Formula & Space group & Case & Method & Remark & Result & experimental value \\
\hline
triclinic C$_{16}$H$_{24}$Cl$_2$N$_2$O$_4$ & P$\bar{1}$ & under biaxial strain of +1% in the (001) plane & r²SCAN+D3(BJ)-ATM & - & strain energy per atom 0.120 meV atom⁻¹; mean in-plane stress σ$_∥$ (positive = tensile) 0.220 GPa & - \\
tetragonal Fe$_2$Co$_4$AlGa & P4/nmm & - & SevenNet-l3i5 (machine-learned potential) & - & volume per atom 11.7 Å³ per atom & - \\
orthorhombic SnGe$_6$Se$_3$S$_2$Te$_2$ & Imm2 & at 2 GPa & r2SCAN & - & volume per atom 23.5 Å³ per atom & - \\
Sc4BiSe3 & Pmmm & +2.4% uniaxial strain along [010] & PET-OMat-S (machine-learned potential) & - & strain energy per atom 5.526 meV atom⁻¹; uniaxial stress (tension positive) 3.164 GPa & - \\
RuFeCoGa & P-42m & - & PBEsol & - & N(E) within ~0.4 eV of E$_F$ 0.695 states/eV per atom; DOS spin polarization near E$_F$ 21.63 %; arithmetic mean of the Voigt and Reuss shear moduli 97.88 GPa; Young's modulus (Voigt–Reuss–Hill average) 256.6 GPa; frequency of the highest optical mode at Γ in the computed cell 303.4 cm⁻¹; maximum local spin moment 2.776 Bohr magnetons & - \\
trigonal Fe$_3$Al$_2$Ge & P$\bar{3}$m1 & - & PET-OMat-S (machine-learned potential) & without LO-TO splitting & ω$_{max}$(Γ) 366 cm⁻¹ & - \\
monoclinic Fr$_3$YLu$_2$S$_6$ & C2/m & at 2 GPa & PBEsol & doubtful & electron effective mass 0.40 m0 & - \\
tetragonal Ti$_2$MoIr$_2$CoAl$_2$ & P$\bar{4}$m2 & - & r2SCAN & doubtful & frequency of the lowest Γ-point optical mode (negative values denote imaginary frequencies) 118.1 cm⁻¹ & - \\
triclinic C$_{19}$H$_{15}$NO$_6$S$_4$ & P$\bar{1}$ & at 0.5 GPa & rVV10 & - & lattice parameter b 8.984 Å; cell parameter along the c axis 13.93 Å; D$_{calc}$ 1.701 g/cm^3; mean distance to the closest neighbouring atom 1.246 Å; distance from nitrogen to the closest atom in its first coordination shell 1.405 Å; longest N–neighbour distance in the first coordination sphere 1.463 Å & C19H15NO6S4 (P-1): a = 8.796, b = 9.291, c = 13.986 Å (single crystal, 300 K, single-crystal X-ray diffraction, on the paper's own axes) \\
rhombohedral VHfTaS$_6$ & R3 & in the VHfTaSe$_6$ lattice & r²SCAN+D3(BJ) & - & N(E) within ~0.2 eV of E$_F$ 0.468 states/eV per atom; DOS spin polarization near E$_F$ 100 %; maximum local spin moment 1.805 Bohr magnetons & - \\
orthorhombic ZrSnTe$_{10}$ & Amm2 & at 8 GPa & r²SCAN+rVV10 & - & N(E) within ~0.4 eV of E$_F$ 0.401 states/eV per atom & - \\
monoclinic ZrTi$_4$Ir & C2/m & - & BEEF-vdW & - & volume per atom 17.3 Å³ per atom & - \\
hexagonal CrIr$_3$ & P6$_3$/mmc & - & PBEsol & - & N(E) within ~0.2 eV of E$_F$ 0.790 states/eV per atom; DOS spin polarization near E$_F$ 22.68 %; maximum local spin moment 0.617 Bohr magnetons; magnetocrystalline anisotropy K per atom (K > 0 for an easy axis) -0.089 meV atom⁻¹; magnetocrystalline anisotropy energy density (positive for an easy axis) -1.066 MJ/m³; M$_{orb}$ for the most magnetic atomic species 0.045 Bohr magnetons & - \\
monoclinic Fe$_2$CoMn$_3$ & P2/m & - & r2SCAN & doubtful & magnetic moment 0.00 μB per atom & - \\
rhombohedral AuNdO$_2$ & R$\bar{3}$m & - & rMS-RPBEl & - & N(E) within ~0.2 eV of E$_F$ 1.095 states/eV per atom; ⟨v$_F$⟩ 0.437 10⁵ m/s; DOS spin polarization near E$_F$ 97.64 %; maximum local spin moment 2.703 Bohr magnetons & - \\
trigonal CaGeSeO$_6$ & P312 & - & SevenNet-l3i5 (machine-learned potential) & - & arithmetic mean of the Voigt and Reuss shear moduli 52.67 GPa; Young's modulus (Voigt–Reuss–Hill average) 136.1 GPa; elastic stiffness coefficient c$_{11}$ 240.2 GPa; elastic stiffness coefficient c$_{12}$ 103.7 GPa; elastic stiffness coefficient c$_{13}$ 52.88 GPa; elastic stiffness coefficient c$_{33}$ 137.7 GPa & - \\